AlPtCoTi (space group No. 119) | DFT-PBEsol | elastic constant C33 299.6 GPa | elastic constant C44 90.87 GPa | Poisson's ratio (Hill average) 0.332 | longitudinal speed of sound in a polycrystal 5.506 km/s | transverse speed of sound in a polycrystal 2.759 km/s | elastic Debye temperature 388.0 K
Al2InSb3 (space group No. 119) | DFT-PBEsol | elastic constant C33 72.60 GPa | elastic constant C44 33.02 GPa | Poisson's ratio (Hill average) 0.280 | Vickers hardness (empirical estimate) 3.901 GPa | longitudinal speed of sound in a polycrystal 4.209 km/s | transverse speed of sound in a polycrystal 2.328 km/s
AlRu (space group No. 166) | DFT (r2SCAN) | elastic constant C33 406.3 GPa | elastic constant C44 106.8 GPa | Poisson's ratio (Hill average) 0.278 | longitudinal speed of sound in a polycrystal 6.875 km/s | transverse speed of sound in a polycrystal 3.812 km/s | elastic Debye temperature 534.1 K [expt.: AlRu (Pm-3m): Poisson's ratio 0.28 (polycrystal, experimental column of Table 8)]
W3NbCN3 (space group No. 156) | DFT-PBEsol | elastic constant C33 757.0 GPa | elastic constant C44 153.1 GPa | Poisson's ratio (Hill average) 0.283 | longitudinal speed of sound in a polycrystal 6.748 km/s | transverse speed of sound in a polycrystal 3.714 km/s | elastic Debye temperature 566.6 K